DFT results

crystal  symmetry  case  expt.  method  result
ordered ZrTa₀.₅Nb₀.₅  Immm  (011) surface  -  r2SCAN+rVV10  work function Φ 3.68 eV
Ga displaced from its lattice site in GaAs at −2% strain  -  -  -  VASP (LDA)  threshold displacement energy (TDE) 8.57 eV; E_f(FP) 4.52 eV; barrier to recombination 0.388 eV; relaxation volume of the defect pair -6.06 Å3
thorium platinum germanide (ThPtGe)  F4̄3m  -  -  r2SCAN+rVV10  net spin moment 0.00 μB per atom
rorisite (CaClF)  P4/nmm  -  -  a hybrid's calculation of manganese's light (HSE06 ΔSCF on r2SCAN+U's structure, scaled to measurement)  photon energy of Mn(II) emission 2.07 eV
intermetallic Y₃Sc₃CoNi₂  P6̄2m  -  -  DFT (r2SCAN)  E_f -0.20 eV/atom
Cu  -  (311) surface  work function 4.42 eV ((311) face)  DFT (r2SCAN)  work function Φ 4.47 eV
CsTa3Se6  P-62m  -  -  DFT-PBE  volumetric mass density 6.42 g/cc; energy relative to the most stable decomposition products -95 meV/atom; cohesive energy of the solid 5.07 eV/atom; electronic DOS g(EF) 0.55 per eV per atom
Y2Ir3Si  P63/mmc  -  -  DFT-PBEsol  cell volume per atom 17.0 Å³ per atom
Pt/GaAs(110) interface with an interlayer of 2 atomic layers of AlP  -  -  -  Ours   (LDA)  electron SBH 1.19 eV; decimal logarithm of the density of states at the middle of the band gap 13.57 per eV and cm²; work of separation 2.20 J/m^2
ordered Cd₀.₅Zn₀.₅  R3̄m  no spin  -  DFT (r2SCAN)  E_f 0.11 eV/atom
Ge-doped GaPO₄ (ATO framework) with a charge-compensating proton  -  -  -  r2SCAN-D4  binding energy Eb of adsorbed NH₃ 123 kJ/mol; binding energy Eb of adsorbed H₂O 83.4 kJ/mol; density (calc.) 3.01 g/cc
Hg2Zr5N4  R-3m  -  -  DFT (r2SCAN)  energy relative to the most stable decomposition products 21 meV/atom; electronic DOS g(EF) 0.42 per eV per atom